Computed values

## MoSSe (P63mc, hexagonal)
rev-vdW-DF2 results
volume: 19.5 Å³/atom

## Nd2NiO4 (I4/mmm, tetragonal)
PBEsol results
density of states within about 0.2 eV of the Fermi level: 1.856 states/eV per atom
spin polarisation near the Fermi level: 91.39 %
largest spin moment on one atom: 2.674 μB
experimental value: Nd2NiO4 (P42/ncm): ordered moment = 3.2 μB (for Nd, at 1.5 K, by neutron diffraction, on a polycrystal)

## Ge2SiN4 (Cc, monoclinic), under biaxial strain of -1.5% in the (001) plane, other dimensions fixed
PBEsol results
mean in-plane stress, positive in tension: -8.293 GPa

## Ge2N2O (Cmc21, orthorhombic)
PBE results
density: 4.408 g/cm³
mean distance to the nearest neighbour: 1.805 Å
lattice constant a: 9.433 Å
lattice constant b: 5.839 Å
lattice constant c: 5.179 Å
mean distance from the Ge site to its 4 nearest neighbours: 1.831 Å
experimental value: a = 9.312, b = 5.755, c = 5.105 Å (diffraction, on the paper's own axes)

## BaSr2Zr3O9 (P-3m1)
rigid-ion Morse (force field) results
shear modulus (Hill average): 101.4 GPa
Young's modulus (Hill average): 256.3 GPa
elastic constant C11: 309.3 GPa
elastic constant C12: 103.6 GPa
elastic constant C13: 130.4 GPa
elastic constant C33: 280.7 GPa

## In3PSb2 (P3m1, trigonal)
PBE results
volume: 33.5 Å³/atom

## PrMnCo8Ge2 (I41/amd)
PBE results
volume: 13.2 Å³/atom

## 3C-gallium(III) phosphide
r2SCAN results
calculated band gap: 1.86 eV
experimental value: band gap = 2.25 eV (zincblende, 300 K)

## PbTi2SnO6 (P4/mmm, tetragonal)
SCAN results
volume: 12.0 Å³/atom

## SnGeO4 (Cmmm, orthorhombic)
GW (G0W0 from PBE) results
calculated band gap: 1.93 eV

## Pb2CuO2Br (R-3m, rhombohedral)
revTPSS results
remark: doubtful: it includes the strain energy of another functional's geometry
formation energy: -0.83 eV/atom

## ZnHfO3 (R3c, rhombohedral), (11-20) biaxial strain, ε = -2%
PBE results
lattice constant a: 5.272 Å
lattice constant c: 14.17 Å
density: 8.374 g/cm³
mean distance to the nearest neighbour: 2.010 Å
shortest distance from Hf to its first shell of neighbours: 2.042 Å
longest distance from Hf to its first shell of neighbours: 2.137 Å

## Ca2HfZrO6 (P4/mmm)
PBEsol results
volume: 13.6 Å³/atom

## GaSc3O6 (R-3), at 3 GPa
PBE results
lowest optical phonon at the zone centre (negative if imaginary): 166.4 cm⁻¹
mean electronic relative permittivity: 4.514
long-wavelength refractive index (mean over directions): 2.125
birefringence (extraordinary less ordinary index): -0.113

## CdZn4S4Se (R3m)
MACE-MPA-0 (machine-learned potential) results
elastic constant C44: 21.34 GPa

## InGa3Al2N6 (Cm)
WC results
hole mass (harmonic mean over directions): 0.581 m_e